Calculated properties

InAlTe2 (R-3m); r2SCAN; V/N: 28.7 Å³ per atom
wurtzite aluminium nitride (P6₃mc); MS2; calculated VBM–CBM gap: 4.38 eV [observed: band gap = 6.2 eV (wurtzite, 298 K)]
L12 Ni₃Fe, under biaxial strain of +2.4% in the (001) plane; AM05; net magnetization: 1.19 μB per atom [observed: unstrained Fe0.25Ni0.75 (Pm-3m): saturation moment per atom = 1.22 μB (single crystal, 300 K, atomically ordered, volume magnetization)]
HfAsI (P3m1); PET-OMAD-S+D3(BJ) (machine-learned potential); V/N: 25.5 Å³ per atom
TaNb₂VO₁₀ (Pm), uniaxially strained by +1% along [010]; HSEsol; calculated VBM–CBM gap: 2.83 eV
fcc cobalt metal; PBEsol (remark: doubtful); elastic stiffness constant C12: 193.9 GPa; Poisson's ratio (Hill): 0.291; longitudinal sound velocity vl (polycrystalline): 6.482 km s⁻¹ [observed: C12 = 160 GPa (298 K), Poisson's ratio = 0.337 (β (fcc), 298 K); Co (P63/mmc): longitudinal speed of sound = 5.73 km/s (298 K)]
MgHgSeTe (Pmm2); PBEsol+D3; ΘD (elastic): 148.5 K
Sn₃CdO₄ (P4mm); PBE+D3(BJ); V/N: 16.9 Å³ per atom
β-mercuric sulfide; PET-OMat-S (machine-learned potential); arithmetic mean of the Voigt and Reuss shear moduli: 17.30 GPa; VRH-averaged elastic modulus E: 46.22 GPa; elastic stiffness constant C11: 59.61 GPa; elastic stiffness constant C12: 40.70 GPa; elastic stiffness constant C44: 25.90 GPa; Poisson's ratio (Hill): 0.336 [observed: C11 = 81.3 GPa (β, 300 K), C12 = 62.2 GPa (β, 300 K), C44 = 26.4 GPa (cubic)]
Cu₃Al₅ (Pm), under biaxial strain of -3.6% in the (001) plane; PBE; distance from Al to its farthest first-shell neighbor: 3.171 Å; (001) out-of-plane strain: 5.213 %
Na₂TaBiO₆ (P4/mmm), uniaxially strained by +2% along [100]; PBE; V/N: 13.8 Å³ per atom
arsenopyrite (iron sulfarsenide); LDA (remark: doubtful); directionally averaged hole effective mass (harmonic mean): 1.635 mₑ
HgGaSSe, free-standing 2D crystal; PBE; cell length a: 3.575 Å; mean nearest-neighbor separation: 2.525 Å; thickness d from the bottommost to the topmost atom: 5.645 Å; minimum first-shell coordination distance d_min of Se: 2.861 Å; distance from Se to its farthest first-shell neighbor: 2.861 Å
AlB2-type tantalum diboride (P6/mmm); r2SCAN; lowest ω_opt(Γ) (< 0 if imaginary): 408.4 1/cm
wurtzite indium(III) phosphide; PBE+rVV10L; CBM effective mass: 0.05 mₑ [observed: InP (P63mc): electron mass = 0.078 m_e (nanostructure, along c, magneto-photoluminescence up to 29 T)]
In₅P₃As₂ (R3m); SevenNet-l3i5 (machine-learned potential); V/N: 27.7 Å³ per atom